Simulation summary

formula & space group & case & functional & remark & result & measured \\
\hline
trigonal Hg$_5$Se$_4$Te & P3m1 & -1.5% [0001] uniaxial strain, lateral dimensions fixed & DFT-HSE06 & - & theoretical energy band gap 0.00 eV & - \\
Gd2CN2O2 & P-3m1 & - & mTASK & - & net magnetization 2.00 μB/atom & - \\
InBr$_3$ & - & sheet & GLLB-SC & - & electron effective mass 0.82 m_0 & - \\
orthorhombic CO$_2$ & Pbcn & - & DFT (LDA) & - & theoretical energy band gap 6.34 eV & - \\
UNiSb2 & P4/nmm & - & DFT-PBEsol & not the ground state & lowest zone-center optical phonon frequency (negative if imaginary) -32.69 1/cm & - \\
hexagonal PtPd$_3$Ge$_2$ & P-6m2 & - & DFT-PBEsol & - & N(E) within ~0.2 eV of E$_F$ 0.493 states/eV per atom & - \\
tetragonal ZrPt$_5$Ag$_2$ & I4/mmm & - & WC & doubtful: it includes the strain energy of another functional's geometry & heat of formation -0.51 eV/atom & - \\
trigonal SrSn$_2$Te$_3$ & P-3m1 & - & DFT (LDA) & - & heat of formation -0.78 eV/atom & - \\
monoclinic BaAg$_2$GeS$_3$Se & P2$_1$ & -3% biaxial strain parallel to (100) & r²SCAN+D3(BJ) & - & theoretical direct gap E$_g$,dir 0.992 eV & - \\
C50H60N4S2 & P-1 & - & PBE0 & - & theoretical direct gap E$_g$,dir 1.681 eV & - \\
ZrPt3Se6Te2 & P3m1 & - & DFT (LDA) & - & N(E) within ~0.4 eV of E$_F$ 0.319 states/eV per atom & - \\
tetragonal YScAu$_2$Cd$_2$ & P4/mmm & +3% biaxial strain in (110), no Poisson relaxation & DFT-PBEsol & - & N(E) within ~0.2 eV of E$_F$ 0.505 states/eV per atom; strain energy 23.04 meV/atom; average in-plane stress (tensile positive) 5.669 GPa & - \\
trigonal InGaSe$_2$ & P3m1 & - & rev-vdW-DF2 & - & average volume per atom 27.3 Å3/atom & - \\
orthorhombic PbSnS$_3$ & Cmcm & - & DFT (LDA) & - & Voigt–Reuss–Hill shear modulus 27.06 GPa; modulus of elasticity (Hill average) 70.53 GPa; Poisson's ratio (Voigt–Reuss–Hill average) 0.303; v$_L$ (polycrystal) 3.917 km/s; S-wave velocity of the polycrystalline material 2.082 km/s & - \\
monoclinic IrCo$_2$Ni$_8$ & C2/m & -3% [010] uniaxial strain, lateral dimensions fixed & DFT-PBEsol & - & net magnetization 0.76 μB/atom & - \\
triclinic ZrSeTe & P1 & - & rev-vdW-DF2 & - & average volume per atom 27.7 Å3/atom & - \\
orthorhombic In$_2$Au$_4$SbBi & Fmmm & - & PET-OMat-S (machine-learned potential) & doubtful: it relaxed to a cell whose proportions differ from the given one's by over 8% & Voigt–Reuss–Hill shear modulus 8.92 GPa; modulus of elasticity (Hill average) 25.49 GPa; Poisson's ratio (Voigt–Reuss–Hill average) 0.429; v$_L$ (polycrystal) 2.503 km/s; S-wave velocity of the polycrystalline material 0.884 km/s; Debye temperature derived from elastic moduli 103.0 K & - \\
SnSi6C2Ge5 & R3m & - & DFT-r2SCAN & - & heat of formation 0.26 eV/atom & - \\
cubic BiVF$_6$ & Fm-3m & - & r²SCAN+SOC & - & maximum local spin moment 1.877 Bohr magnetons; maximum absolute m$_{orb}$ over all atomic sites 0.172 Bohr magnetons & - \\
trigonal AlBNP & P3m1 & - & r²SCAN+rVV10 & - & average volume per atom 10.7 Å3/atom & - \\
triclinic C$_{30}$H$_{20}$OS & P-1 & - & DFT (LDA) & doubtful: it includes the strain energy of another functional's geometry & heat of formation 0.00 eV/atom & - \\
rhombohedral Na$_2$InBiCl$_6$ & R3 & - & LDA (VWN) & - & electron effective mass 1.56 m_0 & - \\
orthorhombic LiC$_2$N$_3$ & Cmcm & - & rVV10 & - & heat of formation -0.19 eV/atom & - \\
tetragonal Pu$_4$LuCo$_3$ & I4/mcm & - & DFT-r2SCAN & doubtful & net magnetization 2.62 μB/atom & - \\
chi-WCo$_3$ & - & -1.2% biaxial strain parallel to (0001) & HSEsol & doubtful & average volume per atom 11.0 Å3/atom & unstrained WCo3 (P63/mmc): volume 11.69 Å³/atom (diffraction) \\
tetragonal Sr$_2$Pd$_3$CdBi$_4$ & P-4m2 & - & HISS & - & average volume per atom 26.3 Å3/atom & - \\
rock salt TlCl & Fm-3m & -2% biaxial strain parallel to (110) & GAM & - & average volume per atom 35.5 Å3/atom & unstrained TlCl (Pm-3m): volume 29.68 Å³/atom (diffraction) \\
rhombohedral Mg$_2$ZrTiO$_6$ & R3 & -2.4% biaxial strain parallel to (11-20) & DFT-r2SCAN & doubtful & direction-averaged hole mass m$_h$ (harmonic mean) 2.826 m_0 & - \\
monoclinic NbW$_3$Ni$_4$Ge$_4$ & Pm & +1.5% biaxial strain parallel to (001) & HSE03+SOC & - & theoretical energy band gap 0.00 eV & - \\
triclinic Mg$_4$ZnSSe$_4$ & P1 & - & DFT-r2SCAN & - & electron effective mass 0.21 m_0 & - \\
orthorhombic TbOF & Cmme & - & WC & - & maximum local spin moment 5.906 Bohr magnetons & - \\
Cr3Mo3Ge2 & R32 & - & PBEsol+SOC & - & theoretical energy band gap 0.00 eV & - \\